DFT results

ordered Mg0.25Zn0.75Te [P-43m] by r2SCAN -> V/N 29.9 Å³/atom
AlN [R3m], at 2.5 GPa by PET-MAD-S 1.6 (machine-learned potential) -> V/N 10.3 Å³/atom [experimental value: AlN (P63mc) at ambient pressure: volume 10.43 Å³/atom (diffraction)]
FeV3Ta2 [R-3m] by PBEsol -> V/N 14.1 Å³/atom
Cd2BaTl2O4 [C2/m] by r2SCAN -> V/N 20.3 Å³/atom
SiGe [P4322], +1.2% uniaxial strain along [001] by GFN1-xTB (tight binding) -> V/N 23.2 Å³/atom
GaAl2In2P4As [Imm2] by LDA -> V/N 22.2 Å³/atom
Ba2ZnF6 [P-3m1] by r2SCAN+D3(BJ)-ATM -> V/N 14.4 Å³/atom
CuNi2Si [I4/mmm] by PET-OMat-S (machine-learned potential) -> V/N 11.0 Å³/atom
Ni2ZrGe [P63/mmc] by PBEsol -> V/N 14.0 Å³/atom
TiSn2Te6 [P-3m1] by HSE06+D3(BJ) -> V/N 28.3 Å³/atom
BaSe3 [P-421m] by PET-OMat-S+D3(BJ) (machine-learned potential) -> V/N 28.0 Å³/atom [experimental value: volume 28.15 Å³/atom (diffraction)]
ordered ScTe0.5S0.5 [R3m], (11-20) biaxial strain, ε = -2% by vdW-DF -> V/N 21.8 Å³/atom
In6P2As3Sb [P-4m2] by GFN1-xTB (tight binding) -> V/N 28.5 Å³/atom
Ge2P3N [P21] by r2SCAN -> V/N 16.4 Å³/atom
Nb4N5 [I4/m], +1.5% uniaxial strain along [100] by MACE-MPA-0 (machine-learned potential) -> V/N 11.5 Å³/atom [experimental value: unstrained Nb4N5 (I4/m): volume 11.28 Å³/atom (diffraction)]
L12 Pt3Mn, (111) biaxial strain, ε = +2% by OFR2 -> V/N 15.0 Å³/atom [experimental value: unstrained Pt3Mn (Pm-3m): volume 14.83 Å³/atom (diffraction)]